LDA run on TiBr3 (titanium(III) bromide), 2D sheet, ε_biax = -1.5% in plane finished: net magnetic moment μ = 0.25 μ_B/atom
PET-MAD-S 1.6+D3(BJ) (machine-learned potential) run on Cd3Hg2S3Se2 (R3m) finished: Voigt–Reuss–Hill shear modulus = 13.04 GPa, VRH Young's modulus = 36.30 GPa, c11 = 78.44 GPa, c12 = 46.76 GPa, c13 = 42.46 GPa, c33 = 82.33 GPa
PBE run on Hf2VN3 (P-3m1), with the lattice vectors of Hf2ZrN3 finished: average nearest-neighbor distance = 2.264 Å, average nearest-neighbor distance at the 6-coordinate V site = 2.245 Å
r2SCAN run on cubic caesium lead chloride finished: CBM effective mass = 0.28 mₑ
RPBE run on cubic tricesium antimonide, under uniaxial strain of -2.4% in the [110] direction finished: CBM effective mass = 0.21 mₑ
PBEsol run on ZrPd6Ge3Si3 (P-6m2) finished: density of states within about 0.4 eV of the Fermi energy = 0.487 states/eV per atom
r2SCAN run on CdMgTe2 (P3m1) (remark: without LO-TO splitting) finished: ω_max(Γ) = 247 cm⁻¹
PBEsol run on Mn2Co2PdNi3 (Pmm2) (remark: doubtful) finished: net magnetic moment μ = 1.21 μ_B/atom
HSE06@PBE run on KLaTe2 (R-3m) finished: calculated band gap = 2.17 eV
WC run on β-caesium chloride finished: average volume per atom = 41.3 Å^3/atom [experiment: volume 43.24 Å³/atom (diffraction)]
HSE06 run on HfVO4 (Pc) finished: largest single-site spin moment (m_max) = 1.001 μB
r2SCAN run on Sr2HfFeO6 (Fm-3m), -0.8% (001) biaxial strain finished: calculated band gap = 0.00 eV
PBEsol run on GaAlN2 (R3m), +3% (11-20) biaxial strain finished: softest optical mode frequency at q = 0 (negative if unstable) = 175.3 cm⁻¹
r2SCAN run on Ga4InN5 (R-3m) finished: average volume per atom = 10.1 Å^3/atom
r2SCAN run on Li4TiCrO6 (C2) finished: largest single-site spin moment (m_max) = 2.000 μB
PBEsol run on Zr3Cl4F2, 2D sheet, εyy = +1.5%, other strain components zero, y in-plane and ⊥ shortest lattice vector finished: calculated band gap = 1.13 eV